Formula  Space group  Theory  Remark  ω$_{max}$(Γ) [cm⁻¹]  measured
trigonal CaP$_2$Zn$_2$  P$\bar{3}$m1  DFT-r2SCAN  without LO-TO splitting  303  -
trigonal boron oxide (B$_2$O$_3$)  P3$_2$  DFT-r2SCAN  without LO-TO splitting  1274  -
orthorhombic BaMg$_2$SSe$_2$  Cmc2$_1$  DFT-r2SCAN  without LO-TO splitting  342  -
orthorhombic lead chloride iodide (PbICl)  Pnma  DFT-r2SCAN  without LO-TO splitting  193  -
Al(N3)Cl2  C2/m  r2SCAN+rVV10  without LO-TO splitting  2317  -
WSb2O6  P21/c  r2SCAN+rVV10  without LO-TO splitting  969  WSb2O6 (P-1): highest zone-centre phonon = 884 cm⁻¹ (nanostructure, 295 K, Raman)
cubic gold(I) nitride (Au$_3$N)  Pm$\bar{3}$m  DFT-r2SCAN  without LO-TO splitting  440  -
Na2WSe4  Pnma  r2SCAN+rVV10  without LO-TO splitting  322  -
rhombohedral ordered Na$_{2.5}$Li$_{0.5}$AlF$_6$  R3  DFT-r2SCAN  without LO-TO splitting  681  -
triclinic MoO$_{12}$Ti$_3$Y$_2$  P$\bar{1}$  DFT-r2SCAN  without LO-TO splitting  907  -
rhombohedral strontium azide (Sr(N$_3$)$_2$)  R$\bar{3}$m  DFT-r2SCAN  without LO-TO splitting  2208  -
orthorhombic B$_2$O$_8$Si$_2$Sr  Pnma  r2SCAN+rVV10  without LO-TO splitting  1178  -
trigonal lanthanum oxyselenide (La$_2$O$_2$Se)  P$\bar{3}$m1  DFT-r2SCAN  without LO-TO splitting  391  -
orthorhombic NbRb$_3$Te$_4$  Pnma  r2SCAN+rVV10  without LO-TO splitting  273  -
breyite (calcium metasilicate)  P$\bar{1}$  DFT-r2SCAN  without LO-TO splitting  1055  -
SrBeF4  Pna21  DFT-r2SCAN  without LO-TO splitting  947  -
rhombohedral AsISr$_2$  R$\bar{3}$m  r2SCAN+rVV10  without LO-TO splitting  156  -
rhombohedral K$_4$PtTe$_2$  R$\bar{3}$m  r2SCAN+rVV10  without LO-TO splitting  187  -
monoclinic Ca$_2$GeO$_6$Ti  P2$_1$/c  DFT-r2SCAN  without LO-TO splitting  829  -
cubic AlO$_6$Sr$_2$V  Fm$\bar{3}$m  DFT-r2SCAN  without LO-TO splitting  813  -
rhombohedral Bi$_2$HgPb$_2$Se$_5$  R$\bar{3}$m  DFT-r2SCAN  without LO-TO splitting  168  -
Li2CdSnS4  I-42m  DFT-r2SCAN  without LO-TO splitting  372  -
Na2ThTi3O9  Pnma  DFT-r2SCAN  without LO-TO splitting  936  -
monoclinic AsLiTe$_2$  C2/c  r2SCAN+rVV10  without LO-TO splitting  233  -